hybrid DFT (HSE06) predicts that GaAl4BP6 [Cm] has a computed band gap of 1.8 eV.
SOGGA11 predicts that HfZrSnS6 [R-3] has a mean electron mass of 0.59 m_e.
MACE-MPA-0 (machine-learned potential) predicts that Zr5CdPb3 [P63/mcm] (+1% biaxial strain in the (0001) plane, other dimensions held) has an energy relative to the unstrained cell of 3.902 meV/atom and a mean in-plane stress, positive in tension of 2.619 GPa.
DFT-PBEsol predicts that Mg2AgCl5 [Cmcm] has a lowest optical phonon at the zone centre (negative if imaginary) of -51.15 cm⁻¹, a mean electronic relative permittivity of 3.334 and a long-wavelength refractive index (mean over directions) of 1.826.
DFT (r2SCAN) gives ReNi4Pd2Zn [P-4m2] a density of states within about 0.2 eV of the Fermi level of 0.765 states/eV per atom.
RPA@r2SCAN gives SnB2Te4 [I422] (remark: doubtful: it includes the strain energy of another functional's geometry) an energy of formation of 0.1 eV/atom.
Experiment gives BiSbO4 (C2/c) a static permittivity of 20.1 (powder, dielectric measurement at 1 MHz). DFT-PBEsol gives BiSbO4 [I41/amd] a static permittivity of 28.
DFT-PBEsol predicts that Co3Pd [P-6m2] has a net moment of 1.3 μB/atom.
r2SCAN+rVV10 predicts that AuNi4In [Cmmm] has a computed band gap of 0.0 eV.
PET-OMat-S (machine-learned potential) predicts that InV4Cu3O12 [Im-3] has a lowest optical phonon at the zone centre (negative if imaginary) of -28.31 cm⁻¹.
DFT (r2SCAN) gives TiMo2Al2 [P4/mbm] a density of states within about 0.2 eV of the Fermi level of 0.317 states/eV per atom, a shear modulus (Hill average) of 114.6 GPa, a Young's modulus (Hill average) of 282.6 GPa, an elastic constant C11 of 307.4 GPa, an elastic constant C12 of 113.4 GPa and an elastic constant C13 of 107.6 GPa.
v2-sregTM predicts that GaCoF6 [R-3] (+0.75% strain applied along the [0001] axis) has a spin polarisation near the Fermi level of -99.99 % and a largest spin moment on one atom of 3.194 μB.
DFT-PBEsol predicts that PbNb2S6 [P-31m] has a volume of 23 Å³/atom.
DFT (r2SCAN) predicts that MnIr2Al3 [P4/mmm] (remark: doubtful) has a lowest optical phonon at the zone centre (negative if imaginary) of 92.55 cm⁻¹.
HISS gives LaAlC [Cmcm] a density of states within about 0.2 eV of the Fermi level of 0.115 states/eV per atom.
hybrid DFT (HSE06) predicts that Ta7Ni [Im-3m] has an energy of formation of 0.1 eV/atom.
Measurements on Cu2HgGeS4 (I-42m) find a volume of 19.84 Å³/atom (diffraction). DFT-PBEsol gives Cu2HgGeS4 [C2] a volume of 20 Å³/atom.
HSEsol predicts that Ba2SrScTi2O9 [P-3m1] has a computed band gap of 0.0 eV.
PET-OMat-S (machine-learned potential) gives LaPtGaN [P4/nmm] a volume of 18 Å³/atom.
hybrid DFT (HSE06) predicts that LaOs2Hg2C [P4/mmm] has a lowest optical phonon at the zone centre (negative if imaginary) of 50.07 cm⁻¹.
DFT (r2SCAN) predicts that Ca8Te3SeF8 [C2/m] has a volume of 19 Å³/atom.
r2SCAN+D4 predicts that C8H9FN2O3 [P-1] has a computed band gap of 3.4 eV.
MACE-MPA-0 (machine-learned potential) gives Hf4Co [Ibam] a lowest optical phonon at the zone centre (negative if imaginary) of 29.76 cm⁻¹.
DFT (r2SCAN) predicts that Sc2Au2Zn3 [C2/m] (+1.2% isotropic strain within the (100) plane) has a longest distance from Zn to its first shell of neighbours of 2.719 Å and a strain normal to the (100) plane of -1.431 %.